DFT results

r2SCAN+D4 gives SiH2F2·H2O (space group P21) a theoretical energy band gap of 7.33 eV.
DFT (r2SCAN) predicts that Ba₂GdAlO₅ (space group P2₁/m, monoclinic) has a theoretical energy band gap of 4.07 eV.
r2SCAN+rVV10 gives PTeO₄F (space group P4/n, tetragonal) a theoretical energy band gap of 4.87 eV.
DD-r2SCANH with spin-orbit coupling gives Sr₂CdP₂ (space group Cmc2₁, orthorhombic) a theoretical energy band gap of 1.88 eV.
r2SCAN+D4 gives SbAsO₄ (space group P2₁/m, monoclinic) a theoretical energy band gap of 3.90 eV.
hybrid DFT (HSE06) predicts that La₂SnTe₄ (space group I4̄2d, tetragonal) has a theoretical energy band gap of 1.50 eV.
evGW0 predicts that K₄SeS₂ (space group R3̄m, rhombohedral) has a theoretical energy band gap of 3.82 eV.
hybrid DFT (HSE06) predicts that Cs₃SbS₂F₄ (space group P1̄, triclinic) has a theoretical energy band gap of 2.55 eV.
DFT (r2SCAN) predicts that YCu₇O₁₂ (space group Im3̄, cubic) has a theoretical energy band gap of 0.45 eV.
hybrid DFT (HSE06) gives Ba₂TbSbO₆ (space group Fm3̄m, cubic) (remark: 4f levels left out) a theoretical energy band gap of 5.76 eV.
Measurements on Ca2ZnN2 (I4/mmm) find a band gap of 1.6 eV (crystalline Ca2ZnN2, powder). hybrid DFT (HSE06) predicts that Ca₂ZnN₂ (space group I4/mmm, tetragonal) has a theoretical energy band gap of 1.65 eV.
DFT (r2SCAN) predicts that VFe2Be (space group Fm-3m) has a theoretical energy band gap of 0.00 eV.
r2SCAN+rVV10 gives Ca7Sb3ON (space group Cmmm) a theoretical energy band gap of 0.97 eV.
HSEsol predicts that CsAu₃S₂ (space group P6₃/mmc, hexagonal) has a theoretical energy band gap of 2.10 eV.
DFT (r2SCAN) gives Ti₂WNi (space group Fm3̄m, cubic) a theoretical energy band gap of 0.00 eV.
r2SCAN+rVV10 gives Ca₃Fe₂O₅Br₂ (space group I4/mmm, tetragonal) a theoretical energy band gap of 1.72 eV.
DFT (r2SCAN) predicts that CsAlH2 (space group Cmcm) has a theoretical energy band gap of 1.04 eV.
hybrid DFT (HSE06) gives La₃BiSe₃ (space group C2, monoclinic) a theoretical energy band gap of 0.69 eV.
G0W0 with spin-orbit coupling gives SrTaSbO₆ (space group P312, trigonal) a theoretical energy band gap of 5.46 eV.
hybrid DFT (HSE06) predicts that Cs₃BiCl₆ (space group R3̄c, rhombohedral) has a theoretical energy band gap of 5.12 eV.
hybrid DFT (HSE06) predicts that Li₄SrP₂ (space group R3̄m, rhombohedral) has a theoretical energy band gap of 1.64 eV.
DFT (r2SCAN) predicts that CuMnF₆ (space group P1̄, triclinic) has a theoretical energy band gap of 0.40 eV.
r2SCAN+U gives CrAsO₄ (space group Imma, orthorhombic) a theoretical energy band gap of 2.92 eV.
DFT (r2SCAN) gives PrIn₄Te₅ (space group R3̄m, rhombohedral) (remark: 4f levels left out) a theoretical energy band gap of 0.00 eV.